Computed values

formula  space group  case  method  remark  result  measured
Al₂AsSb  R3m  (0001)-plane biaxial strain: -0.8%  HSE06@PBE  -  computed band gap 1.01 eV  -
Ga₂Al₂SnO₈  C2/m  +1% strain applied along the [001] axis  revPBE  -  mean electron effective mass 0.31 electron masses  -
GeS  R3m  -  optB86b-vdW  without LO-TO splitting  highest zone-center phonon frequency 188 cm⁻¹  -
GeSb₂Se₂Te₂  Imm2  at 2 gigapascals  DFT-PBEsol  -  volume 27.3 Å³ per atom  -
Pb₃HgS₄  R3̄m  -  DFT-PBE  -  formation energy -0.38 eV per atom  -
cubic PbTiO₃  Pm3̄m  at 8 gigapascals  DFT-PBE  -  computed smallest direct gap 1.591 eV  -
Mo₂STe₃  Imm2  (010)-plane biaxial strain: +1%  rev-vdW-DF2  -  mean electron effective mass 0.64 electron masses  -
Ta₂WReS₈  Pmm2  -  PBE+D3(BJ)  -  formation energy -1.03 eV per atom  -
Nb₅Ga₁₃  Cmmm  -3% strain applied along the [001] axis  DFT-PBE  -  volume 16.1 Å³ per atom  unstrained Nb5Ga13 (Cmmm): volume = 15.99 Å³/atom (diffraction)
TlInN₂  P3m1  (101̄0)-plane biaxial strain: +1%  DFT-PBEsol  -  volume 16.5 Å³ per atom  -
Ga₂Sb₃N₄As  Imm2  same cell size and shape as Ga₂Al₃N₄As  DFT (LDA)  -  computed band gap 0.00 eV  -
CoAg  P-6m2  spins ferromagnetic  revPBE  -  net magnetic moment 0.87 μB per atom  -
β-Zn₂V₂O₇  -  -1.2% strain applied along the [100] axis  DFT-PBEsol  -  energy relative to the unstrained cell 0.468 meV/atom; uniaxial stress, positive in tension -0.836 GPa  -
delta-HfN  -  -  DFT-PBEsol  -  density of states within about 0.2 eV of the Fermi level 0.309 states/eV per atom; mean Fermi velocity 10.81 10⁵ m/s  -
CdAgCu  Imma  (010)-plane biaxial strain: -2%  DFT-PBEsol  -  lattice constant a 4.859 Å; lattice constant b 5.671 Å; lattice constant c 7.025 Å; density 9.739 g/cm³; mean distance to the nearest neighbour 2.616 Å; shortest distance from Cd to its first shell of neighbours 2.856 Å  -
CsMnPO₄  Pnma  -  PBE+U  -  lattice constant a 9.179 Å; lattice constant b 5.663 Å; lattice constant c 10.17 Å  -
LiNbO3-type ZnTiO₃  R3c  -  rigid-ion Morse (force field)  -  volume 10.1 Å³ per atom  -
GePbCSn  P3m1  (0001) in-plane biaxial strain of +3%, no out-of-plane cell relaxation  RPBE  -  energy relative to the unstrained cell 15.93 meV/atom; mean in-plane stress, positive in tension 3.003 GPa  -
WC-type TaC  P-6m2  -  PET-MAD-S 1.6 (machine-learned potential)  without LO-TO splitting  highest zone-center phonon frequency 431 cm⁻¹  -
Al3PAsSb  P3m1  -  WC  -  hole mass (harmonic mean over directions) 0.235 m_e  -
Ru2Ir5Co5  P3m1  -0.75% biaxial strain in the (0001) plane  DFT-PBEsol  -  computed band gap 0.00 eV  -
MnRuPtPd  Pmmm  -  DFT-PBE  not the ground state  volume 14.4 Å³ per atom  -
Ti₂Ni₂GeSi  Pmn2₁  -  vdW-DF-C09  doubtful: the average over energy may be far from the value at the Fermi level itself, and can even change the other way  density of states within about 0.4 eV of the Fermi level 0.559 states/eV per atom  -
Ta₂PVO₁₀  Pm  -  DFT (LDA)  -  formation energy -2.69 eV per atom  -